At the r²SCAN level, the (111) surface of low-temperature monoclinic BaBiO3 [P21/c] (ending in 2 O over 2 O and O) shows a surface energy per unit area of 0.65 J m⁻². At the r2SCAN with HSE06 band edges level, Li vacancy in Li4SrP2 [R-3m] (site 6c at 0 0 0.43) shows an ε(-/0) − Ev of 0.04 eV and an Ec − ε(-/0) of 1.61 eV. According to DD-RSH-CAM, the point defect H_i in orthorhombic CaB4O7 [Pmn21, orthorhombic] has an ε(-/+) − Ev of 6.33 eV and an Ec − ε(-/+) of 4.71 eV. According to r2SCAN with HSE06 band edges, Tb on In's site in InAlO3 [P63/mmc] (in the growth that favours it most) has a formation energy (EF = Eg/2) of 0.90 eV. At the PBE0 level, Ca on Zr's site in monoclinic ZrO2 [P21/c] shows a metastable ε(2-/-) − Ev of 1.23 eV. According to HSE06, the point defect O_Cl in cubic Na6CdCl8 [Fm-3m, cubic] (at (0.24, 0, 0) on a 24e lattice site) has an ε(+/2+) − Ev of 0.03 eV, an Ec − ε(+/2+) of 5.57 eV, an ε(0/+) − Ev of 1.89 eV, an Ec − ε(0/+) of 3.71 eV, an ε(-/0) − Ev of 2.71 eV and an Ec − ε(-/0) of 2.88 eV. According to HSE06, the point defect As_N in AlN (remark: As_N can rearrange into a lower defect; another spin is within 0.1 eV) has a total spin moment for q = +2 of 2 μ_B. According to r2SCAN with HSE06 band edges, the point defect Li_Ca in double perovskite Ca3WO6 (site 2a: 0 0 0) (remark: further charges may be stable) has a number of unpaired electrons in the +3 charge state of 0.00, a number of unpaired electrons in the 0 charge state of 1 and a number of unpaired electrons in the -1 charge state of 0.00. According to r2SCAN+U+rVV10, monoclinic TiCl3 [C2/c, monoclinic] has an atomic volume of 24.1 Å^3/atom. As measured, it has a volume of 23.45 Å³/atom (diffraction). According to r²SCAN, the rhombohedral Sr3Nb2O8 (0001) surface [R-3m, rhombohedral] (terminated by Sr over 3 O) has a scalar surface stress ½ Tr f (positive if tensile) of 1.1 N/m. At the r2SCAN with HSE06 band edges level, the point defect Si_Al in cubic ordered Ga0.25Al0.75As [P-43m, cubic] shows an ε(0/+) − Ev of 1.88 eV and an Ec − ε(0/+) of 0.02 eV. According to r2SCAN+rVV10, the (100) surface of ThSb [Fm-3m] (ending in ThSb over ThSb) has an outward relaxation of surface Sb atoms relative to the slab center of 0.24 Å and an outward relaxation of surface Th atoms relative to the slab center of -0.20 Å.